First-principles data

Within GGA-PBEsol, ordered In0.5Al0.5BP2 (space group Pmm2, orthorhombic) (under 5 GPa pressure) (remark: without LO-TO splitting) is found to have a highest-frequency Γ mode without LO–TO splitting of 678 cm-1.
Within GW (G₀W₀@r²SCAN), K2PdClBr3 (space group Amm2, orthorhombic) is found to have a calculated direct band gap of 3.690 eV.
NaZnP (space group P63/mmc) was studied in MACE-MPA-0 (machine-learned potential), where its bulk modulus K equals 44 GPa.
Co2HfGa (space group P4/mmm, tetragonal) (-1.5% biaxial strain parallel to (001)) was studied in r²SCAN, where its lattice parameter a equals 3.970 Å, its c equals 3.355 Å, its theoretical density equals 11.50 g/cm3, its mean nearest-neighbour (NN) spacing equals 2.599 Å, its min. Ga–1NN distance equals 2.599 Å and its d_max from Ga to its first coordination shell equals 2.807 Å.
Within HSE, B3P2Bi (space group P3m1) (remark: doubtful: it includes the strain energy of another functional's geometry) is found to have an enthalpy of formation of 0.18 eV/atom.
Within mBJ, BeOsGe (space group I4mm, tetragonal) is found to have a me* of 0.49 mₑ.
Within GGA-PBEsol, CaMgGe (space group Pnma, orthorhombic) (remark: without LO-TO splitting) is found to have a highest-frequency Γ mode without LO–TO splitting of 268 cm-1.
Y3InO (space group Pm-3m) was studied in BEEF-vdW, where its enthalpy of formation equals -1.44 eV/atom.
TiIrRhPt (space group Pmmm, orthorhombic) (uniaxially strained by +3% along [100]) was studied in HSE, where its lowest zone-center optical phonon frequency (negative if imaginary) equals 125.7 cm-1.
ZrPd2Au (space group I4/mmm) was studied in HSE, where its C13 equals 135.8 GPa, its C33 equals 260.5 GPa, its C44 equals 88.16 GPa, its Poisson's ratio (Voigt–Reuss–Hill average) equals 0.320, its longitudinal wave velocity of the polycrystalline aggregate equals 4.676 km s⁻¹ and its polycrystalline transverse sound velocity equals 2.407 km s⁻¹.
Within GGA-PBEsol, In2NP (space group P3m1, trigonal) (under 1.5 GPa pressure) (remark: without LO-TO splitting) is found to have a highest-frequency Γ mode without LO–TO splitting of 531 cm-1.
Within r²SCAN, face-centered cubic metallic silver is found to have a volume of 17.3 Å^3/atom. Measurements on it find a volume of 17.06 Å³/atom (diffraction).
ordered In0.375Ga0.625Sb (space group R3m, rhombohedral) was studied in PET-OMAD-S (machine-learned potential), where its Hill shear modulus equals 22.77 GPa, its polycrystalline Young's modulus (Hill) equals 58.12 GPa, its C11 equals 77.41 GPa, its C12 equals 27.07 GPa, its C13 equals 23.36 GPa and its C33 equals 87.08 GPa.
Within r²SCAN, Co2ZrGe2 (space group I4/mmm, tetragonal) (+1.6% biaxial strain parallel to (110)) (remark: without LO-TO splitting) is found to have a highest-frequency Γ mode without LO–TO splitting of 328 cm-1.
Within CHGNet 0.3.0 (machine-learned potential), ordered Mg0.5Zn0.5Te (space group Pmc2_1, orthorhombic) (-2.4% biaxial strain parallel to (100)) is found to have a strain energy of 4.319 meV atom⁻¹ and an average in-plane stress (σxx + σyy)/2 (tensile > 0) of -0.814 GPa.
YBC (space group P-6m2, hexagonal) was studied in r²SCAN+SOC (remark: doubtful: it includes the strain energy of another functional's geometry), where its alloy formation enthalpy from the P6/mmm parent compounds YB2 and YC2 equals -85.24 meV atom⁻¹.
Within HSE, CaN6 (space group Fddd, orthorhombic) is found to have a theoretical density of 2.190 g/cm3, a mean nearest-neighbour (NN) spacing of 1.362 Å, a lattice parameter a of 5.923 Å, a lattice parameter b of 11.09 Å, a c of 11.47 Å and an average distance d_avg from Ca to the 8 nearest atoms of 2.587 Å. When CaN6 (Fddd) is measured, the density is 2.2 g/cm³ and a = 5.954, b = 11.036, c = 11.331 Å (single crystal, single-crystal X-ray diffraction, on the paper's own axes).
Ca2PdIn (space group P4/mmm, tetragonal) was studied in HSE, where its average DOS within approximately ±0.2 eV of the Fermi level equals 0.379 states/eV per atom.
Within HSEsol, SnB2TiS6 (space group R-3) (+1% biaxial strain in the (0001) plane, other dimensions held) is found to have a calculated direct band gap of 1.106 eV, a strain energy of 2.161 meV atom⁻¹ and an average in-plane stress (σxx + σyy)/2 (tensile > 0) of 1.738 GPa.
Pb2Bi2STe4 (space group R3m, rhombohedral) was studied in rVV10, where its enthalpy of formation equals -0.30 eV/atom.
Within GW (G₀W₀@r²SCAN), CaZnP (space group C2/m, monoclinic) (uniaxially strained by +1% along [010]) is found to have a calculated direct band gap of 1.493 eV.
Within r²SCAN, Ta3In (space group Pm-3n) is found to have an average DOS within approximately ±0.2 eV of the Fermi level of 1.383 states/eV per atom and a relative energy E_rel (reference: P4/mmm structure) of 76.97 meV atom⁻¹.
Within r²SCAN, ordered Ba0.5Sr1.5MgAs2 (space group Cm, monoclinic) (uniaxially strained by +1.5% along [001]) is found to have a static relative permittivity of 14.8.
osmium disilicide (space group P4/mmm, tetragonal) was studied in r²SCAN, where its volume equals 14.6 Å^3/atom.